In3GaSc2N6 (Cm)
functional: MACE-MPA-0 (machine-learned potential)
formation enthalpy: -0.60 eV/atom

Al2 As1 Ga1 Sb2(010) surface (Imm2, #44), t_film = 19.1 Å
functional: rSCAN
remark: doubtful: it includes the strain energy of another functional's geometry
surface energy γ: 0.66 J/m^2

L12 TiPd3 (Pm-3m)
functional: MACE-MPA-0 (machine-learned potential)
V/N: 15.1 Å³/atom
measured: volume = 13.94 Å³/atom (diffraction)

Ga6As2SbP3 (Cm)
functional: PBE+D3
conduction-band effective mass: 0.10 mₑ

C3 Ta2 V1(110) surface (I4/mmm, #139), t_film = 4.4 Å
functional: PBEsol
remark: doubtful: the k-mesh, or the interpolation on it, may be too coarse
DOS within ~0.2 eV of EF: 0.450 states/eV per atom

O7 Sc1 Si2 Y1 (C2/m, #12), neutral O monovacancy (V_O) (site 5 of 5), 44-atom cell, chemical potentials of the pure elements
functional: PBE
remark: doubtful: it includes the strain energy of another functional's geometry
formation energy E_f: 5.57 eV

Al2 In1 N6 Y3 (P31m, #157), neutral N interstitial (N_i), calculated in a cell of 36 atoms
functional: mBJ
total magnetization of the cell: 1 Bohr magnetons
largest single-site spin moment (m_max): 0.419 Bohr magnetons

Nb1 Se8 W3 (Pmm2, #25), neutral Se monovacancy (V_Se) (site 2 of 4), calculated in a cell of 24 atoms
functional: GFN1-xTB (tight binding)
DOS within ~0.4 eV of EF: 0.199 states/eV per atom

Mg2 S5 Se1 Zn4 (P3m1, #156), As atom occupying a S lattice site (As_S) (site 5 of 5), 1 out of 15
functional: vdW-DF2
total magnetization of the cell: 1 Bohr magnetons
largest single-site spin moment (m_max): 0.564 Bohr magnetons

WZ InP
functional: HSE06@PBE
computed band-gap energy: 1.61 eV
measured: InP (P63mc): band gap = 1.42 eV (nanostructure, 300 K, photoluminescence)

Ge1 Ir1 Pt1 Si1 (Pmc21, #26), neutral N interstitial (N_i), 32-atom cell, chemical potentials of the pure elements
functional: TPSS
remark: doubtful: it includes the strain energy of another functional's geometry
formation energy E_f: 2.76 eV

Ir1 O4 Pt1(100) surface (Cmmm, #65), t_film = 9.7 Å
functional: PBE
DOS within ~0.2 eV of EF: 0.716 states/eV per atom

antiperovskite Sc3InN (Pm-3m)
functional: LDA
DOS within ~0.4 eV of EF: 0.461 states/eV per atom

B4 MgS
functional: PBEsol
lattice parameter a: 4.025 Å
unit cell dimension c: 6.417 Å
crystal density: 2.079 g/cm3
mean nearest-neighbour (NN) spacing: 2.444 Å
average nearest-neighbor distance around Mg (CN = 4): 2.446 Å
measured: MgS (Fm-3m): density = 2.66 g/cm³ (calculated from X-ray cell)

C2 Ta1 Zr1(110) surface (P4/mmm, #123), t_film = 9.2 Å
functional: PBEsol
DOS within ~0.2 eV of EF: 0.229 states/eV per atom

Al1 In2 Sb3(100) surface (I-4m2, #119), t_film = 9.2 Å
functional: PBE
E_vac − E_VBM: 4.63 eV